Compound	Symmetry	Case	Method	Calculated band gap [eV]	expt.
Ca₃AgMg₂	P4/mmm	at the lattice parameters of Ca₃AgIn₂	HSEsol	0.0	-
TaMoC₂	R3m	-	PBEsol+DMFT	0.0	-
rock-salt MgSe	Fm-3m	+3.6% shear strain between [110] and [001]	hybrid DFT (HSE06)	2.5	unstrained MgSe (zincblende, F-43m): band gap 4.0 eV
Cd5S3Te2	R3m	-	hybrid DFT (HSE06)	0.7	CdS0.6Te0.4 (alloy): optical gap 1.54 eV (film, direct allowed transition, Tauc plot)
CrB-type YGe	-	-3.6% [100] uniaxial strain, lateral dimensions fixed	hybrid DFT (HSE06)	0.0	unstrained YGe (Cmcm): band gap 0 eV (metallic, no gap)
ordered Sn₀.₂₅Ge₀.₇₅O	P1	-	rVV10	1.8	-
In₂H₂O₂SeS	Pm	-	DFT (PBEsol)	0.9	-
ordered Hf₀.₅Ti₀.₅Se₂	Pmn2₁	-	GAM	0.2	-
Ba₂LaPdO₆	Fm3̄m	-	r2SCAN+rVV10	0.0	-
W2Mo2Te5SSe2	Pm	-	DD-r2SCANH	1.1	-
Mg4ZnS2SeTe2	Cm	-	DD-RSH-CAM+SOC	3.0	-
Ta₃Ir₆Cu₂Au	Immm	-	DFT (PBEsol)	0.0	-
RuPt3	I4/mmm	on the lattice of RuIr3	DFT-LDA	0.0	-
CsAlSeS	Ama2	-0.5% uniaxial strain along [001]	hybrid DFT (HSE06)	3.9	-
CaNiF₆	R3̄	+3% [11̄00] uniaxial strain	r2SCAN+rVV10	2.3	-
SnGe₅	P3m1	at a pressure of 6 GPa	WC	0.0	-
Y₂RuNiZn	Imm2	biaxially strained by -1% in the (001) plane	hybrid DFT (HSE06)	0.0	-
cubic Cs₂NaAlF₆	Fm3̄m	biaxially strained by +1% in the (001) plane	WC	6.8	-
MoPt	P4/nmm	-	hybrid DFT (HSE06)	0.0	-
ordered Ti₀.₅Zr₀.₅TaN₂	Pmm2	-	r2SCAN+rVV10	0.0	-
HfGe₂N₄	I4̄2d	-	DD-r2SCANH	4.1	-
Ba₂SrSO₆	Fm3̄m	at a pressure of 3 GPa	sX-LDA	5.6	-
LuGa₄AlP₆	P3m1	-	HISS	2.1	-
GaPO4	I-4	+1.5% uniaxial strain along [110]	GLLB-SC	8.6	unstrained GaPO4 (P3121): band gap 7.1 eV
ordered Hg₀.₂Zn₀.₈Te	R3m	-	AM05	0.4	-
HfMoS₃Te	P3m1	at a pressure of 3 GPa	HSE12s	0.0	-
TiIrZnCu	F4̄3m	-	HSE12s	0.0	-
chalcopyrite CuBS₂	-	biaxially strained by +0.75% in the (100) plane	WC	1.7	unstrained CuBS2 (I-42d): band gap 3.61 eV (powder, UV-Vis diffuse reflectance)
ordered K₁.₅Na₀.₅N₂Cl	Cm	-	hybrid DFT (HSE06)	0.0	-
Mg2SeTe	I-42d	-	evGW0@PBEsol	3.6	-
8H-ZnS	-	biaxially strained by -1.2% in the (101̄0) plane	TASK	3.8	unstrained ZnS (8H, P63mc): band gap 3.83 eV
Cd2Rh2Ge	C2/m	-	HSE12s	0.0	-